Simulation summary

1T-VS2 (space group P-3m1), 2D sheet, 1-layer slab | LDA | mean density of states in a window of roughly ±0.2 eV centred on EF 0.768 states/eV per atom
hexagonal ThAl2 (space group P6/mmm), neutral Th(i), Al-rich limit, 36-atom supercell | PBEsol | E_f 5.52 eV
Tc (space group Fm-3m) | rSCAN | volume 14.2 Å3/atom; vs experiment: Tc (P63/mmc): volume 14.30 Å³/atom (diffraction)
monoclinic Rb2N2O3Se2S (space group Pm) | PBEsol | volume 23.8 Å3/atom
hexagonal InS (space group P6_3/mmc), 2D sheet, 1-layer slab | PBE+D3 | EA 4.28 eV
B1 KCl(001), film thickness 15.6 Å | r2SCAN | ionization potential 6.55 eV; vs experiment: KCl (Fm-3m): ionisation energy 8.6 eV (slow-electron absorption)
rock-salt ScN (space group Fm-3m), (001) surface, 18.1 Å film | PBE | surface formation energy 1.17 J/m²
orthorhombic Co2Si(100) (space group Pnma), film thickness 9.6 Å | r2SCAN | mean density of states in a window of roughly ±0.2 eV centred on EF 0.683 states/eV per atom | degree of spin polarisation around EF -46.50 % | maximum spin magnetic moment on a single atom 1.911 μ_B
tetragonal Sc2GaN3(001) (space group I4/mmm), film thickness 6.6 Å | BLYP | ionization potential 3.19 eV
monoclinic Ti5C2N3 (space group C2/m) | GFN1-xTB (tight binding) | isotropic shear modulus μ (Hill approximation) 119.7 GPa | Young's modulus (Voigt–Reuss–Hill average) 309.8 GPa | VRH Poisson's ratio 0.294; vs experiment: Ti5C2N3 (alloy, Fm-3m): Poisson's ratio 0.212 (298 K, sound velocity); TiC0.40N0.60 (rocksalt (B1), Fm-3m): shear modulus 200 GPa (ceramic, 300 K, surface Brillouin scattering), Young's modulus 473 GPa (ceramic, 296 K, surface Brillouin scattering)
tetragonal Sc6InAlC2 (space group P4/mmm), Ti(Sc) (site 3 of 3), 1 of 18 replaced | PBE (remark: doubtful: the average over energy may be far from the value at the Fermi level itself, and can even change the other way) | mean density of states in a window of roughly ±0.4 eV centred on EF 0.327 states/eV per atom
trigonal Al8As7P (space group P3m1) | HSE06@PBE | calculated Eg 2.38 eV
tetragonal HfZrO4 (space group P-4m2), Si(Zr), 1 of 4 replaced | PBE | calculated largest gap near EF 3.788 eV | calculated occupied-unoccupied gap 3.788 eV
orthorhombic NiAsP (space group Pca2_1) | PBEsol | volume 14.3 Å3/atom
monoclinic CdZnAl4O8 (space group C2/m) | MACE-MPA-0 (machine-learned potential) | volume 10.4 Å3/atom
orthorhombic GeSiO4(100) (space group Cmmm), film thickness 9.2 Å | PW91 | EA 5.52 eV
SnPbGe6S3Se5, sheet | HSE06 (remark: doubtful) | ionization potential 5.01 eV
hexagonal CaZnCu4 (space group P-6m2) | PBEsol | formation energy from the elements -0.14 eV per atom
In5PAs4 (space group I-4m2), (100) surface, 4.3 Å film | PBEsol | ionization potential 5.13 eV
orthorhombic W4Mo(010) (space group Fmmm), film thickness 8.9 Å | PBE (remark: doubtful: it includes the strain energy of another functional's geometry) | surface formation energy 3.20 J/m²
tetragonal Hf5CN4(001) (space group I4/m), film thickness 9.1 Å | MACE-MPA-0 (machine-learned potential) | surface formation energy 1.50 J/m²
monoclinic Ga3AlO6 (space group Cm), neutral V(O) (site 6 of 6), 30-atom supercell, referenced to the pure elements | SevenNet-0 (machine-learned potential) | E_f 5.17 eV
wurtzite SiGe(11-20), 9.9 Å thick hydrogen-passivated film | r2SCAN | ionization potential 4.72 eV
orthorhombic ScNbSi2(010) (space group Pmc2_1), film thickness 10.4 Å | r2SCAN | electron work function 3.74 eV